Computed values

Co2CuAs (Pnma, no. 62) by GGA-PBE → ΔEf 0.10 eV atom⁻¹
ScGe2SbS5 (P3m1, no. 156) by GGA-PBE (remark: doubtful: it includes the strain energy of another functional's geometry) → ΔEf -0.67 eV atom⁻¹
Sn2SiGeO8 (Pmmm, no. 47) by rSCAN (remark: doubtful: it includes the strain energy of another functional's geometry) → ΔEf -2.02 eV atom⁻¹
WHfO4 (Pmn2_1, no. 31) by GGA-PBE (remark: doubtful) → ΔEf -2.50 eV atom⁻¹
K2PbSnH6 (P4/mmm, no. 123) by r²SCAN → ΔEf 0.08 eV atom⁻¹
ordered KBr0.5I0.5 (P4/mmm, no. 123) by GGA-PBE → ΔEf -1.71 eV atom⁻¹
SnWO5 (Pmc2_1, no. 26) by GGA-PBE → ΔEf -1.77 eV atom⁻¹
Cs2CO3 (P63/mcm) by MACE-MPA-0 (machine-learned potential) → ΔEf -1.79 eV atom⁻¹; vs experiment: Cs2CO3 (P21/c): formation enthalpy -1119 kJ/mol (298 K)
Cd5S3SeTe (Imm2, no. 44) by PET-OMat-S+D3(BJ) (machine-learned potential) → ΔEf -0.57 eV atom⁻¹
ordered Zr0.5Ti0.5O2 (C2, no. 5) by GGA-PBE → ΔEf -3.10 eV atom⁻¹; vs experiment: ZrTiO4 (orthorhombic alpha-PbO2 type, disordered, Pbcn): formation enthalpy -2015 kJ/mol, or -3.481 eV/atom (powder, 298 K, oxide-melt solution calorimetry with tabulated oxide enthalpies)
PtNiSi4 (R-3m, no. 166) by PET-OMat-S (machine-learned potential) → ΔEf -0.36 eV atom⁻¹
ordered Hf0.5Ti0.5Si2 (F222, no. 22) by revTPSS (remark: doubtful: it includes the strain energy of another functional's geometry) → ΔEf -0.66 eV atom⁻¹
AgBiCl4 (C2/m, no. 12) by PET-MAD-S 1.6+D3(BJ) (machine-learned potential) → ΔEf -1.00 eV atom⁻¹
YGa3Te4 (I422, no. 97) by PET-OMat-S (machine-learned potential) → ΔEf -0.45 eV atom⁻¹
Ag2H2OSe (Pm, no. 6) by GGA-PBE (remark: doubtful: it includes the strain energy of another functional's geometry) → ΔEf -0.20 eV atom⁻¹
KH2PO3Te (Cm, no. 8) by SevenNet-l3i5+D3(BJ) (machine-learned potential) → ΔEf -1.39 eV atom⁻¹
post-perovskite gallia by GGA-PBEsol → ΔEf -1.71 eV atom⁻¹; vs experiment: Ga2O3 (monoclinic, C2/m): formation enthalpy -1089.1 kJ/mol, or -2.2576 eV/atom (298 K)
CaMgNb2P4 (P4/mmm) by MACE-MPA-0 (machine-learned potential) → ΔEf -0.58 eV atom⁻¹
Ga2Al4N3Sb3 (P3m1) by LDA (remark: doubtful: it includes the strain energy of another functional's geometry) → ΔEf -0.49 eV atom⁻¹
ordered Ge0.75Si0.25O2 (Immm, no. 71) by SevenNet-0 (machine-learned potential) → ΔEf -1.88 eV atom⁻¹
TaTi3Si2Ge2 (Pmmm, no. 47) by GGA-PBE → ΔEf -0.39 eV atom⁻¹
Ga4TeSeS2 (P3m1, no. 156) by r²SCAN (remark: doubtful: it includes the strain energy of another functional's geometry) → ΔEf -0.62 eV atom⁻¹
MgY2C2 (P-6m2, no. 187) by GGA-PBEsol → ΔEf 0.20 eV atom⁻¹
MnFe2Co (P3m1, no. 156) by PET-OMat-S (machine-learned potential) → ΔEf 0.04 eV atom⁻¹
BiNb2PS4 (P-3m1, no. 164) by PET-OMAD-S (machine-learned potential) → ΔEf -0.76 eV atom⁻¹
RuNiAl2 (P2_1, no. 4) by r²SCAN (remark: doubtful: it includes the strain energy of another functional's geometry) → ΔEf -0.57 eV atom⁻¹
Ti3VC2N2 (R-3m, no. 166) by GGA-PBE → ΔEf -1.23 eV atom⁻¹
Ba3In2O6 (I4/mmm, no. 139) by GGA-PBEsol → ΔEf -2.23 eV atom⁻¹
MgAg4Cd2Sn (R-3m) by LDA → ΔEf -0.10 eV atom⁻¹
NbTi3Si2Ge2 (Pmmm, no. 47) by BLYP → ΔEf -0.25 eV atom⁻¹
Ru3Zr2N5 (R-3m, no. 166) by PET-OMat-S (machine-learned potential) → ΔEf -0.47 eV atom⁻¹
ordered In0.75Ga0.25Te (I-42m, no. 121) by r²SCAN → ΔEf -0.37 eV atom⁻¹